Calculated properties

PBEsol gives monoclinic Sn2GeSi5 (Cm) (-2% uniaxial strain along [100]) a cell volume per atom of 23 Å³/atom. PET-OMat-S (machine-learned potential) gives monoclinic GeSi2O6 (C2) a cell volume per atom of 14 Å³/atom. EAM (force field) gives C14 Laves phase TiFe2 (P63/mmc) (+3% uniaxial strain along [11-20]) a cell volume per atom of 13 Å³/atom. Experiment gives unstrained TiFe2 (P63/mmc) a volume of 12.89 Å³/atom (diffraction). PBE+D3 predicts that antiperovskite La3InN (Pm-3m) (at 1 GPa) has a cell volume per atom of 26 Å³/atom. Measurements on La3InN (Pm-3m) at ambient pressure find a volume of 26.96 Å³/atom (diffraction). PBE+D3(BJ) gives Sb2Se3 (Pnma) (+1.5% uniaxial strain along [010]) a cell volume per atom of 26 Å³/atom. Experiment gives unstrained Sb2Se3 (Pnma) a volume of 27.09 Å³/atom (diffraction). PBE predicts that cubic PdCd3 (Pm-3m) has a cell volume per atom of 19 Å³/atom. TPSS gives orthorhombic HfWO5 (Pmn2_1) (at 8 GPa) a cell volume per atom of 14 Å³/atom. r2SCAN gives tetragonal Ag3Al5 (P4/mmm) (+3% biaxial strain in the (001) plane) a cell volume per atom of 17 Å³/atom.